Simulation summary

Li3 Se2 Ta1 Te2 (Cmm2, No. 35); PET-OMat-S (machine-learned potential); volume 33.9 Å³/atom
Ag2 Cd1 Hf1 S2 Te2 (Fmm2, No. 42); r²SCAN; volume 28.7 Å³/atom
Ga3 Mg1 (I4/mmm, No. 139); r²SCAN; volume 17.9 Å³/atom
chalcopyrite AgAlTe$_{2}$; r²SCAN; volume 30.7 Å³/atom [experiment: volume 29.31 Å³/atom (diffraction)]
Sb1 Zr3 (Pm$\bar{3}$m, No. 221); rSCAN; volume 22.0 Å³/atom
K4 P2 Zn1 (R$\bar{3}$m, No. 166); r²SCAN; volume 34.1 Å³/atom [experiment: volume 34.53 Å³/atom (diffraction)]
Co3 Nb1 Ni1 Ta1 (R3m, No. 160); PBEsol; volume 12.3 Å³/atom
Ag1 Al5 Ga1 (P4/mmm, No. 123); LAK; volume 18.0 Å³/atom
Al1 O6 Sr2 Zr1 (Fm$\bar{3}$m, No. 225); HSE06; volume 12.4 Å³/atom
Hg3 S4 Sb1 (P$\bar{4}$3m, No. 215); PET-OMAD-S (machine-learned potential); volume 27.3 Å³/atom
Ga3 In1 P4 (P3m1, No. 156); r²SCAN; volume 21.6 Å³/atom
AgCu2SbTe4 (I-42m), at 4 GPa; HSE06; volume 27.7 Å³/atom
CuAu-ordered InGaP2 (P-4m2); OFR2; volume 22.6 Å³/atom
Br1 F5 (Cmc2$_{1}$, No. 36), external pressure of 4.5 GPa; r2SCAN+D3(BJ); volume 12.5 Å³/atom
Ca1 Mg1 O8 Ti4 (Amm2, No. 38); r²SCAN; volume 10.2 Å³/atom
La1 P2 Rh2 (I4/mmm, No. 139); HSEsol; volume 16.8 Å³/atom
Ir2 Ti1 Y1 (P4/mmm, No. 123); vdW-DF-cx; volume 16.9 Å³/atom
SrLaAg2Si2 (P-3m1); HISS+SOC; volume 24.4 Å³/atom
LaAuAl6 (P4/mmm); PBEsol; volume 19.8 Å³/atom
Ta4 Ti1 (R$\bar{3}$m, No. 166), -3.6% (0001) biaxial strain; PET-OMAD-S (machine-learned potential); volume 17.0 Å³/atom
pyrite-type GeO$_{2}$; HSE06; volume 8.5 Å³/atom [experiment: GeO2 (P42/mnm): volume 9.22 Å³/atom (diffraction)]
Si1 Te2 (Fdd2, No. 43); PBEsol; volume 37.2 Å³/atom
Ge2 Mo1 Nb3 Si2 (Pmm2, No. 25); HSE06; volume 16.0 Å³/atom
W2PbP (Cmm2); PET-OMAD-S (machine-learned potential); volume 17.3 Å³/atom